First-principles data

DFT-PBE gives Ni4Pd2Pt3Fe3 (Pmm2) (+3.38% shear strain between [010] and [100]) a magnetic moment of 1.15 Bohr magnetons per atom.

PBE+D3(BJ) gives ordered GaTe0.5Se0.5 (P-6m2) (+0.8% uniaxial strain along [1-100]) (remark: without LO-TO splitting) a highest Γ-point phonon frequency of 293 1/cm.

Experiment gives V (Im-3m) a longitudinal speed of sound of 6000 m/s (bcc), a transverse speed of sound of 2.78 km/s (polycrystal, 295 K, ultrasonic interferometry) and a Debye temperature of 382 K (calorimetric, purity > 99.99%, low-temperature specific heat). MEAM (force field) predicts that V (Im-3m) has a vL (polycrystal) of 6.039 km/s, a speed of sound (shear waves, polycrystal) of 2.888 km/s and an elastic-constant Debye temperature TD of 406.0 K.

DFT-PBE predicts that Sb2PAs (P213) has a mean atomic volume of 29.2 Å^3/atom.